Simulation summary

Ta2Te3 (C2/m, #12) was studied in rev-vdW-DF2, where its V/N equals 26 A^3/atom. As measured, Ta2Te3 (C2/m) has a volume of 25.83 Å³/atom (diffraction). Within r²SCAN, LiBeAs (R3m) is found to have a V/N of 13 A^3/atom. As measured, LiBeAs (P4/nmm) has a volume of 14.57 Å³/atom (diffraction). LiLaOS (P4/nmm) was studied in r2SCANh, where its V/N equals 18 A^3/atom. Within r²SCAN, PbPdCa (Pnma, #62) is found to have a V/N of 24 A^3/atom. Measurements on PbPdCa (P-62m) find a volume of 23.00 Å³/atom (diffraction). Within GGA-PBE, In2Nb2Ti5B10 (P3m1, #156) (NM calculation) is found to have a V/N of 11 A^3/atom. Within r2SCAN+rVV10, Fe2RbCl2F5 (P4/mbm, #127) is found to have a V/N of 18 A^3/atom. Within r2SCAN+D4, As4O3S3 (R-3, #148) is found to have a V/N of 22 A^3/atom. CuBeAs (F-43m) was studied in HSEsol, where its V/N equals 14 A^3/atom.